Calculated properties

1. BaCd2S3 [Immm, orthorhombic]: DFT-PBEsol conduction-band effective mass 0.15 m₀
2. WMoSe4 [Cm, monoclinic], P = 6 GPa: vdW-DF-cx calculated Eg^dir 1.157 eV [lab value: WMoSe4 (alloy, P63/mmc) at ambient pressure: smallest direct gap 1.6 eV (80 K, reflectance)]
3. In3BP3As [Cm, monoclinic]: MS-PBEl calculated Eg^dir 0.344 eV
4. Co6Zn3Si2Ge [Cmmm]: DFT-HSE06 atomic volume 11 Å^3/atom
5. K3Ag3Bi2 [R-3m, rhombohedral]: DFT-r2SCAN formation energy per atom -0.3 eV per atom
6. Ag2CdSiTe4 [I-42m]: DFT-HSE06 conduction-band effective mass 0.11 m₀
7. LaPtSi [I4_1md, tetragonal], under biaxial strain of -1% in the (001) plane: DFT-HSE06 atomic volume 22 Å^3/atom
8. monoclinic gallium oxide, uniaxial strain ∥ [100]: -0.8%: DFT-HSE06 calculated band-gap energy 4.1 eV [lab value: unstrained Ga2O3 (β, C2/m): band gap 4.8 eV (298 K)]
9. MgAlB4 [P6/mmm, hexagonal]: MACE-MPA-0 (machine-learned potential) formation energy per atom -0.2 eV per atom
10. Cd3Zn3Te5Se [Cm, monoclinic]: PET-OMAD-S (machine-learned potential) (remark: doubtful: it includes the strain energy of another functional's geometry) formation energy per atom -0.3 eV per atom
11. NaAlS2 [P-3m1, trigonal]: DFT-HSE06 conduction-band effective mass 0.45 m₀
12. TiRuAl6 [P4/mmm, tetragonal]: DFT-PBEsol mean density of states in a window of roughly ±0.2 eV centred on EF 0.415 states/eV per atom, Hill shear modulus 75.29 GPa, Hill-averaged Young's modulus 189.3 GPa, C11 216.0 GPa, C12 77.21 GPa, C13 97.39 GPa
13. LaIr2P2 [I4/mmm, tetragonal], P = 6 GPa: vdW-DF2 atomic volume 19 Å^3/atom
14. HfZrSnSe6 [P312, trigonal], under biaxial strain of -0.5% in the (0001) plane: B1WC calculated Eg^dir 1.030 eV
15. TiNb3B4 [Cm]: optB88-vdW (remark: doubtful: it includes the strain energy of another functional's geometry) formation energy per atom -0.8 eV per atom
16. PdMn3B2 [Fmm2, orthorhombic]: MACE-MPA-0 (machine-learned potential) formation energy per atom -0.2 eV per atom